First-principles data

monoclinic CaSnI₄ (C2/m, no. 12)
functional: HSE06
formation enthalpy: -1.2 eV atom⁻¹

cubic MgNi₂Sn (Fm-3m, no. 225)
functional: r2SCAN
mean interband contribution to Im ε between 800 and 2500 nm: 4.6
mean absorption cross section per unit volume of a small sphere in water at wavelengths from 700 to 1350 nm: 11.3 μm² per μm³
mean absorption cross section per unit volume of a small sphere in water at wavelengths from 400 to 700 nm: 17.9 μm² per μm³

tetragonal Li₂CaGeO₄ (I-42m, no. 121)
functional: r2SCAN
BTE-calculated LTC along the a axis at room temperature using r2SCAN: 8.68 W/mK
r2SCAN lattice thermal conductivity κL in the b direction at room temperature from the phonon Boltzmann equation: 8.68 W/mK
lattice thermal conductivity along [001] at room temperature obtained by solving the BTE with r2SCAN force constants: 5.65 W/mK
r2SCAN BTE mean free path Λ50 at 50% thermal conductivity accumulation at room temperature: 21.9 nm
directionally averaged lattice thermal conductivity κl at room temperature for a monoisotopic composition (Peierls–Boltzmann equation, r2SCAN): 7.83 W/mK
four-phonon contribution to the total scattering rate of heat-carrying phonons at room temperature (BTE, r2SCAN): 13.0 %

cubic Mo₃Pd (Pm-3n, no. 223)
functional: r2SCAN
net spin moment: 0.0 μ_B/atom

monoclinic CsAgTe₂ (C2/m, no. 12)
functional: r2SCAN's bands fitted to HSE06's (with spin-orbit coupling)
band-gap energy of the bands employed, from HSE06 with spin-orbit coupling (SOC): 0.70 eV

tetragonal MgHgSi₂P₄ (I-4, no. 82)
functional: r2SCANh
net spin moment: 0.0 μ_B/atom

monoclinic Ca₂RuIrO₆ (P2₁/c, no. 14)
functional: r2SCAN
remark: the magnetic order is undecided
maximum local moment m_max: 1.32 μB
magnetic polarization J: 0.31 T
magnitude of the spin polarisation P at the Fermi energy: 96 %
ferromagnetic stabilization energy relative to the lowest competing magnetic order: 3 meV per magnetic atom

Nb4NiGe (I422)
functional: r2SCAN
G-modulus: 99 GPa
Young's modulus E: 255 GPa

hexagonal Y₁₀Sn₃Te₃ (P-62m, no. 189)
functional: r2SCAN
mass density: 6.05 g/cm^3
energy above the convex hull of competing phases: 36 meV atom⁻¹
E_coh per atom: 4.60 eV atom⁻¹
Fermi-level density of states: 0.54 per eV per atom

rhombohedral Na₃Cu₃P₂ (R-3m, no. 166)
functional: r2SCAN
BTE-calculated LTC along the a axis at room temperature using r2SCAN: 1.55 W/mK
r2SCAN lattice thermal conductivity κL in the b direction at room temperature from the phonon Boltzmann equation: 1.55 W/mK
lattice thermal conductivity along [001] at room temperature obtained by solving the BTE with r2SCAN force constants: 1.23 W/mK
r2SCAN BTE mean free path Λ50 at 50% thermal conductivity accumulation at room temperature: 10.3 nm
directionally averaged lattice thermal conductivity κl at room temperature for a monoisotopic composition (Peierls–Boltzmann equation, r2SCAN): 1.45 W/mK
four-phonon contribution to the total scattering rate of heat-carrying phonons at room temperature (BTE, r2SCAN): 22.5 %

tetragonal TlPr₄Te₃ (I4/mmm, no. 139)
functional: r2SCAN+rVV10, for the best-conducting or the mean polarisation
remark: above a zero of ε1 at 0.72 eV that is too damped to count
energy ħω_pl of the lowest plasma resonance (highest-conductivity or mean polarisation): 13.75 eV

cubic La₂Sn₂O₇ (Fd-3m, no. 227)
functional: HSE06
V/N: 14 Å³ per atom

monoclinic SnSiO₃ (P2/c, no. 13), (010) face
functional: r2SCAN+rVV10
ionization potential: 6.1 eV

MnP-type RuAs
functional: r2SCAN
calculated energy gap: 0.0 eV

cubic Li₂IrIn (F-43m, no. 216)
functional: r2SCAN
mass density: 8.67 g/cm^3
energy above the convex hull of competing phases: 36 meV atom⁻¹
E_coh per atom: 3.49 eV atom⁻¹
Fermi-level density of states: 0.29 per eV per atom

La2BiTe (I41/amd)
functional: r2SCAN+rVV10
net spin moment: 0.0 μ_B/atom

orthorhombic TiSn₂ (Fddd, no. 70)
functional: phonons alone in r2SCAN, at 300 K
electron λ_mfp (300 K, r2SCAN): 3.0 nm

tetragonal AgCuCdSiSe₄ (I-4, no. 82), temperature: 600, bands: hse06, carriers: electrons, doping: 19
functional: strained cells' stresses (r2SCAN)
longitudinal modulus used as AMSET input: 86 GPa

tetragonal Nb₂Pd (I4/mmm, no. 139), (116) face
functional: r2SCAN
workfunction: 4.1 eV

X2-Lu₂SiO₅ (C2/c, no. 15)
functional: HSE06
calculated energy gap: 6.2 eV
expt.: optical gap 6.6 eV (8 K)

orthorhombic TlP₅ (Pmc2₁, no. 26)
functional: r2SCAN
V/N: 24 Å³ per atom
expt.: volume 22.60 Å³/atom (diffraction)

hexagonal BaAs (P-62m, no. 189)
functional: r2SCAN
G-modulus: 18 GPa
Young's modulus E: 46 GPa

orthorhombic BaZn₂O₃ (Immm, no. 71), (112) face
functional: r2SCAN
γ_surf: 0.9 J m-2

monoclinic TlBiP₂Se₆ (P2₁/c, no. 14)
functional: HSE06, with r2SCAN's spin-orbit correction
calculated absorber energy bandgap (Eg) in the photodiode: 1.48 eV